With HSE06, we obtain for Ac1 F6 Li2 Rb1 [P4/mmm] a calculated least direct gap of 9.26 eV.

Calculations on Hf1 O8 W3 [P3m1] with HSE06 yield a calculated least direct gap of 2.15 eV, a density of 10.31 g/cm³ and an energy above competing phases of 19 meV/atom.

With r²SCAN+rVV10, averaged at 300 K, we obtain for Ga2 Mg1 S2 Te2 [R-3m] a mean hole mass of 0.72 mₑ.

With r²SCAN+rVV10, we obtain for Cu1 Lu1 Te2 [P2/m] a density of 7.71 g/cm³ and a cohesive energy of 4.39 eV/atom.

Calculations on AgRh(CO3)2 [R-3] with r²SCAN+D4 yield a volume of 10.8 Å³/atom.

Calculations on Li1 N3 Ti2 [Immm] with r²SCAN yield a magnetic moment of 0.00 μB/atom.

With PBEsol, we obtain for Be1 Sb2 [P-3m1] a logarithmic mean energy of the phonons that couple of 13.9 meV and a product of λ and the phonons' mean square energy of 259 meV².

With r²SCAN, we obtain for Al1 N3 Ti4 [P6_3/mmc] a volume of 11.2 Å³/atom. When it is measured, the volume is 11.33 Å³/atom (diffraction).